Formula & Symmetry & Case & Method & Remark & Result & expt. \\
\hline
Hf$_2$ZrSn$_2$Se$_{10}$ & P-3m1, No. 164 & - & HSE06+D3 & - & mean atomic volume 26.1 Å³/atom & - \\
RbCrSnSe$_4$ & P1, No. 1 & P1 configuration, 67% heteroatomic pairs & PBE0 & - & calculated band gap 1.67 eV & - \\
ordered Ga$_{0.4}$Sc$_{0.6}$N & C2/m, No. 12 & +3% biaxial strain in (010), no Poisson relaxation & r2SCAN & - & hole eff. mass (directional harmonic avg.) 0.464 m0; average in-plane stress (σ$_{xx}$ + σ$_{yy}$)/2 (tensile > 0) 12.96 GPa & - \\
MoRuCoAl & Pmmm, No. 47 & - & PBEsol+SOC & - & net spin moment 0.40 μB per atom & - \\
PtRhNiAl3 & P4mm & +2.4% uniaxial strain along [110] & HISS+SOC & - & calculated band gap 0.00 eV & - \\
ordered BeS$_{0.5}$Se$_{0.5}$ & I-42d, No. 122 & biaxially strained by -2% in the (100) plane & TASK & - & hole eff. mass (directional harmonic avg.) 0.483 m0 & - \\
Sn$_3$Pb$_3$C$_4$Ge$_2$ & Pmm2, No. 25 & - & BEEF-vdW & - & mean atomic volume 22.5 Å³/atom & - \\
ZrHfGa4 & P6/mmm & - & r2SCAN & - & calculated band gap 0.00 eV & - \\
Cd$_3$Ga$_3$Si$_2$SbO$_{14}$ & P321, No. 150 & - & LAK & - & calculated direct gap E$_g$,dir 3.160 eV & - \\
AgGaS2 & P3m1 & +1.5% uniaxial strain along [11-20] & r2SCAN & doubtful & hole eff. mass (directional harmonic avg.) 0.571 m0 & - \\
Ta$_2$PdSb$_3$ & P-4m2, No. 115 & - & PET-OMat-S (machine-learned potential) & - & Voigt–Reuss–Hill shear modulus 57.53 GPa; Hill Young's modulus E$_H$ 149.6 GPa; c$_{11}$ 164.1 GPa; c$_{12}$ 112.8 GPa; c$_{13}$ 87.89 GPa; c$_{33}$ 223.4 GPa & - \\
Mn$_2$Ga$_5$ & P4/mbm, No. 127 & -4.5% biaxial strain in (001), no Poisson relaxation & PBEsol & - & net spin moment 0.51 μB per atom & unstrained Mn2Ga5 (P4/mbm): saturation moment per atom = 0.3871 μB (magnetisation measurement) \\
TiRuPd$_2$Si$_5$ & P3m1, No. 156 & - & PBEsol & - & mean atomic volume 15.7 Å³/atom & - \\
CrWP$_8$ & C2, No. 5 & - & r2SCAN & - & N(E) within ~0.2 eV of E$_F$ 0.116 states/eV per atom & - \\
AsCl3 & R-3 & at 1.5 GPa & rev-vdW-DF2 & - & minimum optical phonon frequency ω$_{min}$ at the Γ point (imaginary modes negative) 73.26 cm⁻¹ & - \\
BaLi$_4$As$_2$ & R-3m, No. 166 & - & HSEsol & - & calculated direct gap E$_g$,dir 1.744 eV & - \\
MnFe$_5$PtCo & Amm2, No. 38 & P = 5 GPa & PET-OMat-S (machine-learned potential) & - & mean atomic volume 11.5 Å³/atom & - \\
HgTe & P42/mnm & - & r2SCAN & - & unit-cell edge length a 8.045 Å; cell parameter along the c axis 4.655 Å; volumetric mass density 7.236 g cm⁻³; mean nearest-neighbour distance 2.815 Å; closest interatomic contact involving mercury 2.815 Å & HgTe (F-43m): density = 8.17 g/cm³ \\
C$_5$H$_3$I$_2$N & Fmm2, No. 42 & P = 3 GPa & HSE06+D3 & - & unit-cell edge length a 6.288 Å; b 16.40 Å; cell parameter along the c axis 5.949 Å; volumetric mass density 3.583 g cm⁻³; mean nearest-neighbour distance 1.328 Å; shortest I nearest-neighbour distance 2.086 Å & C5H3I2N (Fmm2): a = 6.804, b = 17.011, c = 6.196 Å (148 K, diffraction, on the paper's own axes) \\
ordered TaW$_{0.8}$Mo$_{0.2}$ & P4/mmm, No. 123 & -3% uniaxial strain parallel to [110] & HSE06 & - & mean atomic volume 16.6 Å³/atom & - \\
C$_4$H$_8$N$_3$O$_4$As & P1, No. 1 & - & HSE06+D3 & - & calculated band gap 4.64 eV & - \\
ordered BaZr$_{0.75}$Ti$_{0.25}$O$_3$ & P4/mmm, No. 123 & P = 2 GPa & r2SCAN & - & mean atomic volume 14.2 Å³/atom & - \\
Ag2Sn & Cmcm & on the lattice of Ag2Al & PBEsol & - & bulk modulus B$_0$ 210 GPa & - \\
CdZn$_2$Se$_3$ & P3m1, No. 156 & - & PBEsol & - & c$_{33}$ 109.5 GPa; c$_{44}$ 18.95 GPa; ν$_{VRH}$ 0.332; isotropic aggregate V$_P$ 4.038 km/s; polycrystalline transverse sound velocity 2.025 km/s; elastic Debye temperature θ$_D$ 233.5 K & - \\
TaPtNi2 & P4/mmm & - & AM05 & - & N(E) within ~0.2 eV of E$_F$ 1.284 states/eV per atom; average band velocity magnitude at E$_F$ 1.881 10⁵ m/s & - \\
MnAl$_2$TiO$_6$ & R3, No. 146 & - & PBEsol & not the ground state & bulk modulus B$_0$ 210 GPa & - \\
Mn$_2$ZnGa & I4/mmm, No. 139 & - & HSE06 & - & N(E) within ~0.4 eV of E$_F$ 0.409 states/eV per atom; maximum site-projected spin moment 3.619 μ_B & - \\
MnCo5Zn6 & Cmmm & - & PBEsol & - & mean atomic volume 11.6 Å³/atom & - \\
SnZrVTe6 & Cm & - & r²SCAN+rVV10 & - & formation energy -0.52 eV per atom & - \\
SrPb2Te3 & P-3m1 & - & PET-OMAD-S (machine-learned potential) & - & mean atomic volume 34.5 Å³/atom & - \\
MgCd$_2$Sc$_6$Pb$_3$ & C2/m, No. 12 & - & WC & - & N(E) within ~0.4 eV of E$_F$ 0.995 states/eV per atom & - \\
BaRh$_3$Pb$_2$ & P6/mmm, No. 191 & - & PBEsol & - & N(E) within ~0.2 eV of E$_F$ 0.466 states/eV per atom; Voigt–Reuss–Hill shear modulus 54.88 GPa; Hill Young's modulus E$_H$ 140.6 GPa; c$_{11}$ 155.5 GPa; c$_{12}$ 50.77 GPa; c$_{13}$ 89.24 GPa & - \\